Simulation summary

orthorhombic AlIn3Au2 (space group Cmmm, #65) / DFT (PBEsol) / ΔE_f: -0.27 eV atom⁻¹
trigonal Mo3WN4 (space group P-3m1, #164) / PET-MAD-S 1.6 (machine-learned potential) / elastic constant C44: 166.4 GPa / ν_H: 0.264 / longitudinal wave velocity of the polycrystalline aggregate: 6.700 km/s / transverse sound velocity v_t of the polycrystalline aggregate: 3.796 km/s / Θ_D (elastic): 583.0 K
rhombohedral Hg2Cd3S4Se (space group R3m, #160) / PET-OMat-S (machine-learned potential) / ΔE_f: -0.43 eV atom⁻¹
rhombohedral AlIn4As5 (space group R3m, #160) / DFT (PBEsol) / V/N: 27.1 Å3/atom
orthorhombic TiNbGe2 (space group Cmmm, #65) / PET-OMAD-S (machine-learned potential) / ΔE_f: -0.42 eV atom⁻¹
hexagonal Pd13Eu3B2 (space group P6/mmm, #191) / PBE+U / maximum atom-resolved spin moment: 6.710 μB
MoSSe (space group P-6m2), +2% biaxial strain in the (0001) plane / PBE0 / calculated lowest direct band-gap energy E_dir: 1.701 eV
rhombohedral In3Au2Pd (space group R3m, #160), +0.5% biaxial strain in the (0001) plane / PET-MAD-S 1.6 (machine-learned potential) / V/N: 22.2 Å3/atom
hexagonal indium nitride (space group P63/mmc, #194) / DFT (PBE) / V/N: 13.3 Å3/atom [experimental value: InN (P63mc): volume = 15.39 Å³/atom (diffraction)]
orthorhombic germanium monosulfide / rev-vdW-DF2 / mass per unit volume: 4.157 g/cm3 / mean NN distance: 2.458 Å / a: 10.60 Å / length of lattice vector b: 3.688 Å / c-axis length: 4.280 Å / avg. NN distance at the Ge site (3 neighbors): 2.464 Å [experimental value: density = 4.24 g/cm³ (orthorhombic, single crystal, calculated from X-ray cell), a = 10.44, b = 3.65, c = 4.3 Å (diffraction, on the paper's own axes)]
rock-salt hafnium nitride / PW91 / V/N: 11.7 Å3/atom [experimental value: volume = 11.53 Å³/atom (diffraction)]
monoclinic TiZrHf2Si4 (space group Pm, #6), +1.5% biaxial strain in the (100) plane, other dimensions held / DFT (PBE) / electronic density of states near the Fermi level (within about 0.2 eV): 0.255 states/eV per atom
monoclinic Pd5PtGe2Si (space group Pm, #6), -2% uniaxial strain along [100] / DFT (PBE) / d_max from Si to its first coordination shell: 2.651 Å / average lateral strain: 0.938 %
orthorhombic MoWNb2Se8 (space group Pmm2, #25) / rev-vdW-DF2 / a: 3.379 Å / length of lattice vector b: 12.85 Å / c-axis length: 5.850 Å / mass per unit volume: 7.173 g/cm3 / mean NN distance: 2.559 Å
trigonal SrGe2Si2 (space group P-3m1, #164) / MACE-MPA-0 (machine-learned potential) / G_Hill: 14.11 GPa / E_Hill: 38.40 GPa / elastic constant C11: 60.01 GPa / elastic constant C12: 50.11 GPa / elastic constant C13: 30.32 GPa / elastic constant C33: 72.55 GPa
Hf2S3O (space group P21) / SCAN / calculated energy band gap: 1.57 eV
rhombohedral bismuth ferrite (space group R3c, #161), spins ferromagnetic / hybrid DFT (HSE06) / total magnetic moment per atom: 1.00 μB/atom [experimental value: BiFeO3 (perovskite): saturation moment per atom = 0.01 μB (in a saturating field, 5 K, weak ferromagnetism of canted antiferromagnet, epitaxial film, SQUID magnetometry)]
YPt3B (space group Pm-3m), on the lattice of YRh3B / DFT (PBE) / electronic density of states near the Fermi level (within about 0.2 eV): 0.566 states/eV per atom
rhombohedral Ti3WC4 (space group R-3m, #166), -1% biaxial strain in the (0001) plane / DFT (PBEsol) / a: 3.009 Å / c-axis length: 30.12 Å / mass per unit volume: 7.920 g/cm3 / mean NN distance: 2.138 Å / shortest bond length from C to its first coordination sphere: 2.128 Å / d_max from C to its first coordination shell: 2.153 Å
hexagonal VNbN2 (space group P-6, #174) / DFT (PBEsol) / bulk modulus: 340 GPa
monoclinic Hg2CdS3 (space group Cm, #8), -1% biaxial strain in the (100) plane / DFT (PBEsol) / a: 7.246 Å / length of lattice vector b: 12.33 Å / c-axis length: 7.115 Å / mass per unit volume: 6.745 g/cm3 / mean NN distance: 2.526 Å / shortest bond length from S to its first coordination sphere: 2.520 Å
trigonal Al3AgNi (space group P3m1, #156), +3.6% biaxial strain in the (0001) plane / DFT (LDA) / V/N: 15.8 Å3/atom
rhombohedral Al3ScO6 (space group R3, #146) / TPSS (remark: doubtful: it includes the strain energy of another functional's geometry) / ΔE_f: -3.21 eV atom⁻¹
rhombohedral ZrHf3CN3 (space group R3m, #160), +1% uniaxial strain along [0001] / DFT (r2SCAN) / calculated energy band gap: 0.00 eV
trigonal AlGaAs2 (space group P3m1, #156) / DFT (LDA) (remark: without LO-TO splitting) / highest phonon wavenumber at q = 0 (without LO–TO splitting): 363 1/cm
monoclinic AlSc3InN5 (space group Cm, #8) / DFT (r2SCAN) / ΔE_f: -1.52 eV atom⁻¹
tetragonal Al3Ag3Ni2 (space group P4mm, #99) / MACE-MPA-0 (machine-learned potential) / elastic constant C11: 98.09 GPa / elastic constant C12: 112.0 GPa / elastic constant C13: 89.31 GPa / elastic constant C33: 183.3 GPa / elastic constant C44: 61.08 GPa
CuAu-ordered copper indium diselenide, +1% uniaxial strain along [001] / DFT (LDA) / calculated energy band gap: 0.00 eV [experimental value: unstrained CuInSe2 (chalcopyrite, I-42d): band gap = 1.04 eV (single crystal, 300 K, spectroscopic ellipsometry)]
aluminum nitride / HSE06@PBE / calculated energy band gap: 5.54 eV [experimental value: band gap = 6.2 eV (2H, 300 K)]
Si3C2Ge (space group P3m1), at 5 GPa / DFT (r2SCAN) / electronic density of states near the Fermi level (within about 0.4 eV): 0.157 states/eV per atom
tetragonal InScN2 (space group P4/mmm, #123) / PET-MAD-S 1.6 (machine-learned potential) / elastic constant C44: 134.4 GPa / ν_H: 0.235 / longitudinal wave velocity of the polycrystalline aggregate: 7.459 km/s / transverse sound velocity v_t of the polycrystalline aggregate: 4.387 km/s / Θ_D (elastic): 632.6 K
B1 magnesium telluride / GW (G0W0 from PBE) / calculated energy band gap: 1.25 eV [experimental value: MgTe (phase not stated): band gap = 3.5 eV (approximate)]